MgCd2Se3 (Imm2) was studied in HSE06, where its volume equals 28 Å³/atom. Co₇Gd₂B₃ (P6/mmm) was studied in r2SCAN, where its volume equals 12 Å³/atom. BaLiSb (P6₃/mmc) was studied in r2SCAN, where its volume equals 32 Å³/atom. Measurements on it find a volume of 31.22 Å³/atom (293 K, diffraction). Within r2SCAN, Ga₄CdSb₄S (I4̄) is found to have a volume of 28 Å³/atom. ordered Hf₀.₅Zr₂.₅Si₂ (P4/m) was studied in r2SCAN, where its volume equals 19 Å³/atom. Mg₂OS (Pmmn) was studied in HSE06, where its volume equals 14 Å³/atom. Within r2SCAN, Zr₅Tm (P6̄2m) is found to have a volume of 24 Å³/atom. SnPdBa (P2₁/c) was studied in r2SCAN, where its volume equals 29 Å³/atom. BiRhMg (Pnma) was studied in r²SCAN+rVV10, where its volume equals 21 Å³/atom. Within r²SCAN+U, tetragonal MoSrO₄ is found to have a volume of 15 Å³/atom. As measured, it has a volume of 14.55 Å³/atom (diffraction). In₈CoY₂ (P4/mmm) was studied in r2SCAN, where its volume equals 23 Å³/atom. ordered Mg₀.₁₂₅Zn₀.₈₇₅Se (F4̄3m) was studied in r2SCAN, where its volume equals 23 Å³/atom. Within PBEsol, L21 InCu₂Sc is found to have a volume of 16 Å³/atom. In experiments on it, the volume is 16.09 Å³/atom (diffraction). kesterite SnZnCuAgSe₄ was studied in r²SCAN+rVV10, where its volume equals 24 Å³/atom. Within r2SCAN, CuGe₁₂Si₁₆P₃ (P1) is found to have a volume of 21 Å³/atom. Within r2SCAN, V₂In₂O₇ (C2/m) is found to have a volume of 13 Å³/atom. Bi₂GeO₅ (Cmc2₁) was studied in r2SCAN, where its volume equals 15 Å³/atom. Measurements on Bi2GeO5 (Cmc21) find a volume of 14.46 Å³/atom (diffraction). Hf3SiO8 (I-42m) was studied in r²SCAN+rVV10, where its volume equals 10 Å³/atom. Within r²SCAN+U, GaFeMnO₄ (Imma) is found to have a volume of 11 Å³/atom. V₂AlBa₂F₁₁ (P3₂) was studied in r²SCAN+U, where its volume equals 14 Å³/atom. GaTaRh₂ (Fm3̄m) was studied in PBEsol, where its volume equals 15 Å³/atom. Ca₂CoS₃O₉ (P1̄) was studied in r²SCAN+U, where its volume equals 13 Å³/atom. Within r2SCAN, Si is found to have a volume of 20 Å³/atom. As measured, it has a volume of 20.02 Å³/atom (298 K, diffraction). In₂Y₆N (Fm3̄m) was studied in r2SCAN, where its volume equals 26 Å³/atom.